Compound & Space group & Case & experiment & Method & Remark & Result \\
\hline
Cd$_{2}$HfSnO$_{6}$ & R3, No. 146 & biaxially strained by +1.5% in the (0001) plane & - & TM & - & volume 12.8 Å^3/atom \\
BaS & R3m & - & - & DFT-r2SCAN & - & lowest q = 0 optical phonon frequency ν$_{opt}$ (minus sign if imaginary) 66.27 1/cm; directionally averaged lattice thermal conductivity κ$_{L}$ at 300 K 3.917 W/mK; basal-plane (⊥ c) lattice thermal conductivity at T = 300 K 3.975 W/mK; c-axis lattice thermal conductivity at 300 K 3.799 W/mK; orientation-averaged phonon thermal conductivity at 300 K for isotopically pure material 3.932 W/mK \\
LaScAg2F8 & I4/mmm & - & - & BLYP & - & enthalpy of formation -3.34 eV per atom \\
LaCu$_{2}$Ga$_{3}$ & P6/mmm, No. 191 & - & - & PET-OMat-S (machine-learned potential) & - & volume 17.7 Å^3/atom \\
NiAs-type SnCu & P63/mmc & - & - & DFT-HSE06 & - & D(E) averaged from about 0.2 eV below to about 0.2 eV above E$_{F}$ 0.264 states/eV per atom; mean Fermi velocity ⟨v$_{F}$⟩ 13.72 10⁵ m/s \\
HfRuI$_{6}$ & P$\bar{3}$1m, No. 162 & - & - & HISS & - & calculated direct gap E$_{g}$,dir 3.289 eV \\
BaAu$_{2}$GaGe & I$\bar{4}$m2, No. 119 & - & - & LDA+SOC & - & D(E) averaged from about 0.2 eV below to about 0.2 eV above E$_{F}$ 0.452 states/eV per atom \\
ordered In$_{0.5}$Ga$_{0.5}$Te & P4/mmm, No. 123 & at 3 GPa & - & r2SCAN+rVV10 & doubtful & mean Fermi velocity ⟨v$_{F}$⟩ 8.276 10⁵ m/s \\
3R-copper gallium oxide & - & - & band gap = 2.55 eV (powder, optical absorption) & DFT (LDA) & - & calculated band gap 0.85 eV \\
Ba$_{3}$SrAg$_{4}$S$_{6}$ & Cm, No. 8 & - & - & DFT-HSE06 & - & crystal density 5.279 g/cm3; average nearest-neighbor distance 2.758 angstrom; cell length a 15.76 angstrom; lattice constant b 4.239 angstrom; cell parameter along the c axis 12.52 angstrom; cell angle beta (conventional cell) 122.4 degrees \\
Ni2SiO4 & Fd-3m & -0.8% biaxial strain in the (110) plane & - & DFT-PBEsol & - & lowest q = 0 optical phonon frequency ν$_{opt}$ (minus sign if imaginary) 161.4 1/cm \\
Sn$_{2}$PbGe$_{3}$Te$_{6}$ & P1, No. 1 & - & - & DFT-HSE06 & - & calculated band gap 0.76 eV \\